Mg2SSe (P-4m2) by GGA-PBE → εs 7.0
MoReS4 (P-6m2) by LDA → volume per atom 16.6 Å³ per atom
Se8TaTiZr2 (C2/m), ε_biax = -1.5% in the (100) plane by PBE+D3(BJ) → strain energy per atom 4.496 meV/atom, direction-averaged in-plane stress σip (positive for tension) -2.175 GPa
GeSi (Pmma), ε_biax = +1.2% in the (100) plane by PW91 → computed minimum direct band gap 0.596 eV
MgSiAs2 (R-3m), +1% biaxial strain in the (0001) plane by rSCAN → volume per atom 19.0 Å³ per atom
As2In6P3Sb (P31m), +2% biaxial strain in (0001), no Poisson relaxation by PET-MAD-S 1.6 (machine-learned potential) → strain energy per atom 9.055 meV/atom, direction-averaged in-plane stress σip (positive for tension) 2.496 GPa
Al2HfO6Sr (R32) by GGA-PBE → formation enthalpy -2.93 eV/atom
TiSnO (P3m1) by MACE-MPA-0 (machine-learned potential) (remark: doubtful: it relaxed to a cell whose proportions differ from the given one's by over 8%) → wavenumber of the lowest-lying optical phonon at the Brillouin zone centre (negative if imaginary) 74.26 cm^-1
HfNbO6Sr2 (P4/mmm) by GGA-PBEsol → DOS(EF) 0.228 states/eV per atom, GH 91.49 GPa, polycrystalline Young's modulus (Hill) 234.6 GPa, C11 378.2 GPa, C12 79.04 GPa, C13 84.76 GPa
CoFeNiPd (Pmmm), -2% strain applied along the [100] axis by GGA-PBE → net spin moment 1.38 μB/atom; vs lab value: unstrained Fe0.25Co0.25Ni0.25Pd0.25 (alloy, Fm-3m): saturation moment per atom 1.478 μB (magnetization isotherm at 50 K)
CuPt-ordered GaInSb2 (R3m) by r²SCAN+D3(BJ) (remark: doubtful) → θD from the mean sound velocity 227.7 K
GaO3Y (R-3c) by GGA-PBE → reciprocal of the direction-averaged inverse hole effective mass 1.186 m_0
Ba2O9SnSrTi2 (Cmmm) by vdW-DF (remark: doubtful) → electron effective mass m* 1.61 m_0
Si5Sn (Imm2) by MACE-MPA-0 (machine-learned potential) → volume per atom 22.8 Å³ per atom
N4NbTi2V (R3m) by GGA-PBEsol → volume per atom 9.4 Å³ per atom
GaAlSb2 (P3m1) by r²SCAN → computed band gap 0.79 eV